Simulation summary

We ran LDA on a neutral hydrogen interstitial defect (H_i) in Hf2 S1 Se1 Te2 [P3m1] (24-atom simulation cell, with respect to the elemental phases) (remark: doubtful: it includes the strain energy of another functional's geometry) and found that its energy of formation is 0.48 eV.
We ran WC on the (100) anti-Ruddlesden–Popper Ca4As2O surface [I4/mmm] (slab thickness = 4.5 Å) and found that its electron affinity is 1.15 eV.
We ran optB88-vdW on a thin (010)-oriented layer of Ge1 Pt2 Si1 (about 12 Å thick, orientation given in the ordered crystal's axes, with lead in place of the outermost germanium) and found that its electronic density of states near the Fermi level (within about 0.2 eV) is 0.429 states/eV per atom.
When Se3 Sn1 Te1 W1 [C2/m] is calculated with PBEsol, the enthalpy of formation is -0.23 eV/atom.
We ran PBE+D3(BJ) on a neutral lithium interstitial defect (Li_i) in BiTeCl (bismuth tellurochloride) [P6_3mc] (biaxial ε∥ = -1%, (0001) plane in the ordered lattice's basis, cell size 24 atoms) and found that its calculated largest Eg near the Fermi energy is 1.241 eV and its calculated gap between the highest occupied and lowest unoccupied levels is 0.000 eV. As measured, undoped BiTeCl (polar hexagonal layered, P63mc) has a band gap of 0.7 eV (optical spectroscopy).
When Mg2 O4 Zr1 [Imma] is calculated with PBEsol, the unit cell dimension a is 6.048 Å, the unit cell dimension b is 6.306 Å and the c lattice constant is 8.652 Å.
When wurtzite zinc selenide [P6_3mc] (+2% biaxial strain in the (0001) plane) is calculated with PBE, the unit cell dimension a is 4.131 Å and the c lattice constant is 6.560 Å. In the lab, unstrained ZnSe (wurtzite, P63mc) shows a = 3.98, c = 6.53 Å.
We ran PBEsol on the (001) Mo1 Ta6 surface [C2/m] (slab thickness = 14.5 Å) and found that its electron work function is 3.85 eV.